crystal & symmetry & system & method & remark & theoretical band gap E$_{g}$ [eV] & experiment \\
\hline
KBaBO3 & C2/m & - & HLE16 & - & 5.3 & - \\
rhombohedral Al$_{4}$Ti & #166 & - & PBEsol+DMFT & - & 0.0 & - \\
Sb2Se2BrCl & Cm & - & DSH & - & 1.5 & - \\
AuAs & P-3m1 & - & HSE12s & - & 0.0 & - \\
Al4AsSb3 & I-42m & on the lattice of Ga4AsSb3 & HSE06 & - & 1.7 & - \\
monoclinic Al$_{2}$TeS$_{4}$ & #12 & - & HSE06+D3 & - & 2.5 & - \\
delafossite AlAgO$_{2}$ & #166 & pressurized to 6 GPa & LC-ωPBE & - & 8.5 & AlAgO2 (3-layer polytype, R-3m) at ambient pressure: band gap = 3.2 eV (powder, diffuse reflectance) \\
In3GaP4 & Pmm2 & - & HSE06 & - & 1.6 & In0.75Ga0.25P (P63mc): band gap = 1.6 eV (nanostructure, 10 K, photoluminescence assigned to band-to-band emission) \\
tetragonal TaSb$_{2}$N$_{3}$ & #123 & - & HSE06 & - & 0.0 & - \\
PtPd2Zn & Pmmm & on the lattice of PtPd2Al & HISS & - & 0.0 & - \\
triclinic W$_{2}$BiCuO$_{8}$ & #1 & +1% isotropic strain within the (001) plane & r2SCAN & doubtful: the k-points may have missed a band edge, or a crossing of bands & 1.4 & unstrained W2BiCuO8 (P1): band gap = 1.8 eV (powder, UV-visible absorption) \\
orthorhombic ZnSrBaGe & #38 & same cell size and shape as BaSrSnGe & HSE12s & - & 0.0 & - \\